DFT results

In the lab, FeAl (Pm-3m) shows a volume of 12.32 Å³/atom (diffraction). Within DFT (PBE), CsCl-type iron monoaluminide is found to have a volume of 11.9 Å³ per atom. K6 Nb1 O16 Ta1 [#5] (biaxially strained by -2% in the (001) plane) was studied in MACE-MPA-0+D3(BJ) (machine-learned potential), where its volume equals 15.4 Å³ per atom.